NaIn2I3(001) slab (space group No. 71), 21.5 Å thick layer by HSE06 → electron affinity 3.04 eV
Ni2AuZn (space group No. 123) by WC → magnetic moment 0.13 μB per atom
LaYBi(100) slab (space group No. 129), 4.6 Å thick layer by r²SCAN → surface energy 0.90 J/m²
HfCrP (space group P-62m), (10-10) surface, 11.4 Å film by PBEsol → magnetic moment 0.26 μB per atom
La3Cu (space group P4/mmm), Gd substituting for La (12-fold site), 1 in 24 by PBEsol → lattice constant a 3.627 Å, lattice constant c 8.514 Å, mean distance from the doped site to its 12 nearest neighbours 3.614 Å, change in volume per atom -0.032 %
ordered MoS1.5Se0.5 (space group No. 26), 2D slab, layer count 4 by rVV10 (remark: doubtful) → ionization energy 5.86 eV
Ba2Sr7(0001) slab (space group No. 164), 12.3 Å thick layer by r2SCAN+D3(BJ)+SOC → calculated band gap 0.00 eV
D022 TaAl3 (space group No. 139), substitutional Ag on the Al site (Ag_Al) (site 1 of 2), site fraction 1/27 by BEEF-vdW → substitution energy 1.29 eV
KLiZnTe2(100) slab (space group No. 119), 8.7 Å thick layer by HSEsol → calculated band gap 2.05 eV
Mg4PdBi (space group No. 15) by r²SCAN → shortest distance between two atoms 2.635 Å
NiCu2Al(100) slab (space group No. 119), 7.2 Å thick layer by PBEsol → work function 4.63 eV
MnZn2WO6 (space group No. 146) by HSE06 (remark: not the ground state) → lattice constant a 5.241 Å, lattice constant c 14.04 Å
HfS3 (space group P21/m) by r2SCAN+D3(BJ) → lattice constant a 5.098 Å, lattice constant b 3.594 Å, lattice constant c 8.975 Å; vs experiment: a = 5.114, b = 3.608, c = 8.974 Å (monoclinic ZrSe3-type, powder XRD, on the paper's own axes)
cubic Mg2Si by SCAN → calculated band gap 0.43 eV; vs experiment: band gap 0.77 eV (antifluorite, 0 K, indirect)
Hf3TaNb3C7 (space group No. 8), neutral Nb vacancy defect (Vac_Nb) (site 3 of 3), calculated in a cell of 42 atoms by PBEsol → density of states within about 0.4 eV of the Fermi level 0.320 states/eV per atom
AuAgIn4 (space group P4/mmm), Cd substituting for Ag, 1 in 4 by SevenNet-0 (machine-learned potential) → substitution energy 0.18 eV
Ru2PtCoAl4 (space group P4/mmm) by PBEsol → lattice constant a 4.206 Å, lattice constant c 5.873 Å, density 9.016 g/cm³, mean distance to the nearest neighbour 2.553 Å, mean distance from Co to its 8 nearest neighbours 2.590 Å
Pb2CdSTe2(11-20) slab (space group No. 164), 10.8 Å thick layer by r2SCAN+SOC → ionization energy 4.90 eV
Mn4Fe2PtNi3 (space group P4mm) by PET-OMat-S (machine-learned potential) → bulk modulus 178 GPa
HfSn3S5Se3 (space group No. 6), substitutional Bi on the Sn site (Bi_Sn) (site 2 of 3), site fraction 1/9 by r2SCAN+rVV10 (remark: doubtful) → net spin moment of the cell 0.500 μB, largest spin moment on one atom 0.056 μB
InRhO3 perovskite(001) slab, 5.3 Å thick layer by SevenNet-l3i5+D3(BJ) (machine-learned potential) → surface energy 1.41 J/m²
PbTi2O5 (space group Pmmn), (100) surface, 7.4 Å film by HSE06 → ionization energy 6.64 eV
Cs2TaBr6(110) slab (space group No. 225), 15.1 Å thick layer by rev-vdW-DF2 → calculated band gap 0.00 eV
Pt5Ni2Si (space group Pbam), neutral Pt vacancy (next to 4 Ni, 7 Pt and 1 Si), 32-atom cell by r²SCAN → mean outward shift of the defect site's first shell of neighbours -0.059 Å, largest shift of a host atom 0.214 Å
Y6Zn5Al(010) slab (space group No. 65), 22.5 Å thick layer by r²SCAN → work function 3.55 eV
ordered Cd0.8Zn0.2Se (space group No. 160) by r²SCAN → formation energy -0.76 eV per atom
austenite (Fe) by LDA → density of states within about 0.4 eV of the Fermi level 1.796 states/eV per atom, spin polarisation near the Fermi level -16.90 %, largest spin moment on one atom 2.413 μB; vs experiment: ordered moment 0.7 μB (fcc, for Fe, metastable fcc phase)
HfPd2Si2 (space group I4/mmm), (100) surface, 5.8 Å film by WC → work function 4.65 eV
Ca10N4SeS3 (space group No. 1) by PBEsol (remark: doubtful) → hole mass (harmonic mean over directions) 1.594 m_e
MnFe3Co2(010) slab (space group No. 65), 17.9 Å thick layer by MEAM (force field) → surface energy 2.23 J/m²
AgCuF6(11-20) slab (space group No. 148), 5.2 Å thick layer by PBEsol → calculated smallest direct gap 0.220 eV
B19 TiAu martensite(100) slab, 9.2 Å thick layer by PBEsol → surface energy 1.79 J/m²